Simulation summary

* AgF2 (Immm): hybrid DFT (HSE06) calculated minimum direct energy gap 2.95 eV; vs measured: AgF2 (alpha-AgF2, Pbca): band gap 2.2 eV (ceramic, spectroscopic ellipsometry)
* Ce2U2O7 (Fd-3m): hybrid DFT (HSE06) calculated minimum direct energy gap 0.64 eV
* Li3BaFeN3 (R-3): hybrid DFT (HSE06) calculated minimum direct energy gap 2.46 eV
* YAgMgF6 (P42nm): hybrid DFT (HSE06) calculated minimum direct energy gap 5.16 eV, calculated band gap including spin-orbit coupling 4.87 eV
* CaBi2O4 (R-3m): hybrid DFT (HSE06) calculated minimum direct energy gap 3.48 eV, calculated band gap including spin-orbit coupling 3.12 eV, calculated minimum direct band gap with spin-orbit coupling 3.51 eV
* NH4Y(SO4)2·H2O (P21/c): hybrid DFT (HSE06) calculated minimum direct energy gap 7.60 eV, calculated band gap including spin-orbit coupling 7.60 eV
* CsIrP4O12 (P21): DFT (r2SCAN) calculated minimum direct energy gap 2.98 eV, calculated band gap including spin-orbit coupling 2.75 eV
* tychite (Na6Mg2(CO3)4(SO4)): DFT (r2SCAN) calculated minimum direct energy gap 5.29 eV
* C9H11CdClN6O (P-1): r²SCAN+rVV10 calculated minimum direct energy gap 3.59 eV
* K3Li3MgBr8 (R-3m): hybrid DFT (HSE06) calculated minimum direct energy gap 5.46 eV, calculated band gap including spin-orbit coupling 5.27 eV, calculated minimum direct band gap with spin-orbit coupling 5.27 eV
* K2LiAgSe2 (Ibam): hybrid DFT (HSE06) calculated minimum direct energy gap 2.33 eV, calculated band gap including spin-orbit coupling 2.29 eV
* KAmO2(CO3) (P63/mmc): DFT (r2SCAN) calculated minimum direct energy gap 0.42 eV, calculated band gap including spin-orbit coupling 0.26 eV
* Cs3Cd2PaO6 (P-3m1): hybrid DFT (HSE06) calculated minimum direct energy gap 3.25 eV, calculated band gap including spin-orbit coupling 2.76 eV, calculated minimum direct band gap with spin-orbit coupling 3.25 eV
* Cu2ZrTeSe2 (C2/m): DFT (r2SCAN) calculated minimum direct energy gap 0.42 eV, calculated band gap including spin-orbit coupling 0.10 eV
* KTl2In3Cl6 (C2/m): hybrid DFT (HSE06) calculated minimum direct energy gap 2.83 eV, calculated band gap including spin-orbit coupling 2.72 eV, calculated minimum direct band gap with spin-orbit coupling 2.72 eV
* CaInVF6 (P312): hybrid DFT (HSE06) calculated minimum direct energy gap 3.24 eV
* TlIn2GaCl6 (R3): hybrid DFT (HSE06) calculated minimum direct energy gap 3.26 eV, calculated band gap including spin-orbit coupling 3.00 eV, calculated minimum direct band gap with spin-orbit coupling 3.25 eV
* Rb6InP3S14 (C2/c): hybrid DFT (HSE06) calculated minimum direct energy gap 3.06 eV, calculated band gap including spin-orbit coupling 3.06 eV
* YCrIrO6 (P-31c): hybrid DFT (HSE06) calculated minimum direct energy gap 1.59 eV
* Rb2MoS4 (Pnma): hybrid DFT (HSE06) calculated minimum direct energy gap 2.29 eV, calculated band gap including spin-orbit coupling 2.29 eV
* C12H24Ba2Cl2N4NiO18 (P-1): hybrid DFT (HSE06) calculated minimum direct energy gap 3.83 eV
* GaAlSe3 (Cc): hybrid DFT (HSE06) calculated minimum direct energy gap 2.51 eV, calculated band gap including spin-orbit coupling 2.47 eV
* CuPO4 (P21/c): hybrid DFT (HSE06) calculated minimum direct energy gap 1.82 eV, calculated band gap including spin-orbit coupling 1.66 eV
* Tl3Mg2PaS6 (C2/m): hybrid DFT (HSE06) calculated minimum direct energy gap 2.50 eV, calculated band gap including spin-orbit coupling 1.95 eV, calculated minimum direct band gap with spin-orbit coupling 2.35 eV
* C13H14N4O4 (P-1): r²SCAN+rVV10 calculated minimum direct energy gap 1.70 eV
* MnIn2O5 (Pnma): hybrid DFT (HSE06) calculated minimum direct energy gap 2.63 eV
* Cs2CrU2S6 (C2/m): hybrid DFT (HSE06) calculated minimum direct energy gap 1.49 eV
* Eu3BeO5 (Pnma): hybrid DFT (HSE06) calculated minimum direct energy gap 0.53 eV
* Rb2CuZnF6 (Pmmm): r²SCAN+U calculated minimum direct energy gap 1.83 eV
* La2CuPtO6 (P21/c): hybrid DFT (HSE06) calculated minimum direct energy gap 2.21 eV
* Ba2BiInTe5 (Cmc21): hybrid DFT (HSE06) calculated minimum direct energy gap 1.48 eV, calculated band gap including spin-orbit coupling 1.16 eV, calculated minimum direct band gap with spin-orbit coupling 1.16 eV
* Fe(H2PO2)3 (R-3): hybrid DFT (HSE06) calculated minimum direct energy gap 4.14 eV